ordered CaSn₀.₅Ge₀.₅ (space group Amm2), (010) surface, 7.1 Å film / optB88-vdW (remark: doubtful) / work function: 2.96 eV
CuAl2-type CrSb₂, (101) surface, 4.3 Å film / r2SCAN / work function: 4.16 eV
MnBi (space group P6₃/mmc), (101̄0) surface, 14.9 Å film / PBE / work function: 4.29 eV
RuB2 (space group Pmmn), (100) surface, 7.1 Å film / r2SCAN / work function: 4.87 eV
MoReSe4 (space group Pmma), sheet, 2 layers / PBE / work function: 4.16 eV
ordered NiSe₀.₅Te₀.₅ (space group P4mm), ultrathin sheet, 2 layers / r2SCAN (remark: doubtful) / work function: 5.08 eV
Hf₃TaS₃Se₅ (space group Pm), ultrathin sheet, 2 layers / LDA / work function: 5.37 eV
TiNiSi₂ (space group Pmn2₁), (100) surface, 3.8 Å film / LDA / work function: 4.72 eV
TaGe₂ (space group P6₂22), (0001) surface, 4.5 Å film / PBE / work function: 4.45 eV
BaNbMnAs2 (space group I-4m2), (100) surface, 6.0 Å film / PBEsol / work function: 3.44 eV
NbWS₄, neutral V_Nb defect in a sheet, 36-atom cell / r2SCAN / work function: 5.98 eV
BeFeNi₂ (space group P4/mmm), (110) surface, 7.2 Å film / PBEsol / work function: 4.86 eV
ZrSnS₂Se₂ (space group P2/m), ultrathin sheet, 2 layers / PBEsol / work function: 6.14 eV
SnSi₂ (space group I4/mmm), (110) surface, 9.4 Å film / PBEsol / work function: 4.34 eV
MoTe2 (space group P21/m), sheet, 1 layer / LDA / work function: 4.72 eV [measured: MoTe2 (1T' (monoclinic), P21/m): work function = 4.5 eV (film, UPS)]
TiVSi₄ (space group F222), (110) surface, 6.1 Å film / PBE / work function: 4.23 eV
TaC, (001)-cut slab, about 13 Å thick / LDA / work function: 4.14 eV
Ru₂Ir, (0001)-cut slab, about 13 Å thick ({111} on the underlying cubic axes), with Fe for the outermost Ru / PBEsol / work function: 4.67 eV
VSnS₄ (space group P2/m), ultrathin sheet, 2 layers / LDA / work function: 6.06 eV
TiMoN₂ (space group P6̄m2), (112̄0) surface, 4.3 Å film / PBE / work function: 3.85 eV
CdHgPCl (space group R3m), ultrathin sheet, 2 layers / PBEsol+D3(BJ) (remark: doubtful: the k-mesh, or the interpolation on it, may be too coarse) / work function: 4.40 eV
MoSiC₂ (space group P3m1), (112̄0) surface, 4.6 Å film / r2SCAN+rVV10 / work function: 4.66 eV
ordered NiGe₀.₅Si₀.₅ (space group P2₁/m), (010) surface, 5.1 Å film / optB86b-vdW / work function: 4.69 eV
rock salt TiN (space group Fm3̄m), (001) surface, 4.2 Å film / PBE / work function: 2.64 eV [measured: TiN (Fm-3m): work function = 4.7 eV]